compound  space group  case  method  remark  result  measured
cubic Al<sub>2</sub>PAs  F-43m, no. 216  -  GFN1-xTB (tight binding)  -  max. Γ phonon freq. (computed cell) 388.3 cm^-1; total energy with respect to the P-4m2-ordered phase 2.629 meV/atom  -
FeS (iron(II) sulfide)  -  atomically thin sheet  PBE  without LO-TO splitting  highest Γ-point phonon frequency 404 cm^-1  -
trigonal HgCdS<sub>2</sub>  P3m1, no. 156  -  PBE  -  crystal density 5.912 g/cm^3; mean NN distance 2.575 Å; unit-cell parameter a 4.220 Å; unit-cell edge length c 6.870 Å; Cd-site bond length averaged over the 4 nearest neighbours 2.569 Å  -
monoclinic HfZr<sub>5</sub>N<sub>6</sub>  P2/m, no. 10  ε<sub>biax</sub> = +1.2% in the (001) plane  PBEsol  -  DOS near E<sub>F</sub> (about ±0.4 eV) 0.321 states/eV per atom; E<sub>strain</sub> 5.156 meV/atom; mean biaxial stress (tension positive) 5.546 GPa  -
cubic TiSiO<sub>4</sub> (titanium orthosilicate)  F-43m, no. 216  ε<sub>biax</sub> = +0.75% in the (001) plane  rigid-ion Morse (force field)  -  E<sub>strain</sub> 0.617 meV/atom; mean biaxial stress (tension positive) 0.658 GPa  -
tetragonal Cs<sub>4</sub>TiSnCl<sub>12</sub>  P4/mmm, no. 123  at 1 gigapascals  PBEsol  -  conduction-band effective mass 2.79 m0  -
fcc iridium  Fm-3m, no. 225  -  PBE  -  DOS near E<sub>F</sub> (about ±0.2 eV) 0.961 states/eV per atom; average Fermi velocity 7.579 10⁵ m/s; Voigt–Reuss–Hill shear modulus 219.5 GPa; Young's modulus (Voigt–Reuss–Hill average) 544.9 GPa; second-order elastic constant C<sub>11</sub> 585.0 GPa; second-order elastic constant C<sub>12</sub> 233.5 GPa  shear modulus = 210 GPa (fcc), Young's modulus = 524 GPa (fcc), C11 = 590 GPa (fcc), C12 = 242 GPa (single crystal, 300 K)
Ge2NBr  Pmn21  -  PBE  -  conduction-band effective mass 0.30 m0  -
hexagonal AlBNAs  P-6m2, no. 187  -1% [11-20] uniaxial strain  PBE+D3(BJ)  -  theoretical band gap 0.00 eV  -
rhombohedral Li<sub>2</sub>BiNbO<sub>6</sub>  R3, no. 146  -  PBE  doubtful  harmonic mean of the directional hole effective masses 2.554 m0  -
trigonal InGa<sub>3</sub>Se<sub>3</sub>S  P3m1, no. 156  +1% [0001] uniaxial strain  PET-OMat-S+D3(BJ) (machine-learned potential)  -  atomic volume 25.2 A^3/atom  -
orthorhombic MgSnTa<sub>2</sub>O<sub>8</sub>  Amm2, no. 38  -  PBE  -  harmonic mean of the directional hole effective masses 1.528 m0  -
Ta2TiC3  Immm  -  revPBE  -  DOS near E<sub>F</sub> (about ±0.2 eV) 0.307 states/eV per atom  -
trigonal SnSi<sub>2</sub>Ge<sub>3</sub>  P3m1, no. 156  -  r2SCAN  doubtful: it includes the strain energy of another functional's geometry  E<sub>f</sub> 0.08 eV atom⁻¹  -
orthorhombic SnMoS<sub>4</sub>  Imma, no. 74  -  PBEsol  -  atomic volume 21.8 A^3/atom  -
YAlN2  C2/m  -  PET-MAD-S 1.6 (machine-learned potential)  -  atomic volume 12.4 A^3/atom  -